DFT results

| Compound | Space group | System | Method | Remark | Result | observed |
|---|---|---|---|---|---|---|
| Cd2Be2STe3 | No. 156 | - | HISS | - | computed lowest direct bandgap 1.527 eV | - |
| LiYS2 | No. 122 | - | HSE06 | - | computed bandgap energy 3.94 eV | - |
| RuIrGeSi | Cmmm | - | SevenNet-l3i5 (machine-learned potential) | - | enthalpy of formation -0.34 eV/atom | - |
| ErSeF | No. 129 | - | r2SCAN | - | volume 17.6 Å^3/atom | ErSeF (Pnma): volume = 21.06 Å³/atom (diffraction) |
| 2H-barium nickel trioxide | - | (0001) in-plane biaxial strain of +1% | PET-OMAD-S (machine-learned potential) | - | E_strain 1.723 meV atom⁻¹; mean biaxial stress (tension positive) 2.084 GPa | - |
| Ti2RuAgAl2 | P-6m2 | - | PBEsol+SOC | doubtful: it includes the strain energy of another functional's geometry | enthalpy of formation -0.38 eV/atom | - |
| TaRhAl | No. 74 | - | r2SCAN | - | volume 15.1 Å^3/atom | - |
| Ga3Sb3Te4Se2 | No. 2 | at the lattice parameters of Ga3Bi3Te4Se2 | r2SCAN | - | computed bandgap energy 0.00 eV | - |
| cubic dicalcium stannide | - | - | DD-RSH-CAM | - | computed bandgap energy 1.00 eV | Ca2Sn (PbCl2 type, Pnma): band gap = 0.9 eV |
| Ba4Y3LuO10 | Cm | -3% biaxial strain in the (010) plane, other dimensions held | PBEsol | without LO-TO splitting | ω_max(Γ) 716 cm-1 | - |
| SnGe12Si3 | No. 156 | - | HISS | - | computed lowest direct bandgap 0.465 eV | - |
| Mo2WAl | No. 123 | - | PET-OMAD-S (machine-learned potential) | without LO-TO splitting | ω_max(Γ) 329 cm-1 | - |
| Al3VO4Cl4 | No. 42 | - | LDA+U | - | magnetization M 0.17 Bohr magnetons per atom | - |
| NbZr2C | No. 63 | - | PBEsol | - | volume 16.2 Å^3/atom | - |
| InGa2PSb2 | P3m1 | at 4 GPa | r²SCAN+SOC | - | volume 26.2 Å^3/atom | - |
| SrSc2S4 | I422 | - | r2SCAN | - | enthalpy of formation -2.05 eV/atom | - |
| Hg2Zn4S3Se3 | P3m1 | - | DD-r²SCANH | - | computed bandgap energy 1.74 eV | - |
| SnAlF5 | Immm | - | HSE06 | - | density 3.802 g/cm³; mean nearest-neighbour (NN) spacing 1.880 angstrom; a-axis length 3.744 angstrom; cell length b 6.858 angstrom; lattice parameter c 8.188 angstrom; average of the 2 shortest interatomic distances from the Sn site 2.325 angstrom | - |
| Sr3As2 (tristrontium diarsenide) | No. 164 | - | PET-OMAD-S (machine-learned potential) | - | incompressibility 33 GPa | - |
| K3H2F | No. 164 | - | r2SCAN | without LO-TO splitting | ω_max(Γ) 816 cm-1 | - |
| Si2CN4 | Aea2 | -0.5% biaxial strain in the (001) plane | GFN1-xTB (tight binding) | - | E_strain 0.715 meV atom⁻¹; mean biaxial stress (tension positive) -1.607 GPa | - |
| MgAl2Se4 | No. 66 | - | PBEsol | - | volume 22.8 Å^3/atom | - |
| CuGaAl | No. 129 | - | HSE06 | - | density of states within about 0.2 eV of the Fermi energy 0.260 states/eV per atom | - |
| MnS2 (manganese disulphide) | No. 166 | - | vdW-DF-cx | - | volume 17.1 Å^3/atom | MnS2 (Pa-3): volume = 18.76 Å³/atom (diffraction) |
| MgCdSi2Sb2As2 | C2 | - | PET-OMAD-S (machine-learned potential) | - | transverse elastic wave velocity in the polycrystal 2.205 km s⁻¹; elastic Debye temperature θD 246.5 K | - |
| Ba4Te3O | No. 221 | - | PBEsol | - | birefringence (ne − no) 0.000 | - |
| Cs2MgH4 | No. 139 | (100) biaxial strain, ε∥ = +2.4%, ε⊥ = 0 | MACE-MPA-0 (machine-learned potential) | - | E_strain 3.394 meV atom⁻¹; mean biaxial stress (tension positive) 1.082 GPa | - |
| Sr2LaYAg2Se6 | No. 8 | - | PBEsol | - | transverse elastic wave velocity in the polycrystal 2.073 km s⁻¹; elastic Debye temperature θD 232.5 K | - |
| Li2ZnIn2Se4S | Cm | - | PET-OMat-S (machine-learned potential) | - | volume 25.5 Å^3/atom | - |
| CaOF | C2/m | - | SevenNet-0 (machine-learned potential) | - | Hill shear modulus 34.76 GPa; isotropic Young's modulus in the Voigt–Reuss–Hill (VRH) scheme 89.06 GPa; Poisson's ratio from the Hill-averaged bulk and shear moduli 0.281; polycrystalline longitudinal sound velocity 6.076 km s⁻¹; transverse elastic wave velocity in the polycrystal 3.354 km s⁻¹; elastic Debye temperature θD 467.9 K | - |
| WNiCu2 | No. 99 | - | MACE-MPA-0 (machine-learned potential) | - | Hill shear modulus 62.01 GPa; isotropic Young's modulus in the Voigt–Reuss–Hill (VRH) scheme 167.0 GPa; C11 291.9 GPa; C12 117.1 GPa; C13 150.7 GPa; C33 215.3 GPa | - |
| rhombohedral Al4C3 | R-3m | +5.4% shear strain between [0001] and [11-20] | MACE-MPA-0+D3(BJ) (machine-learned potential) | without LO-TO splitting | ω_max(Γ) 794 cm-1 | unstrained Al4C3 (R-3m): highest zone-centre phonon = 864.4 cm⁻¹ (powder, Raman) |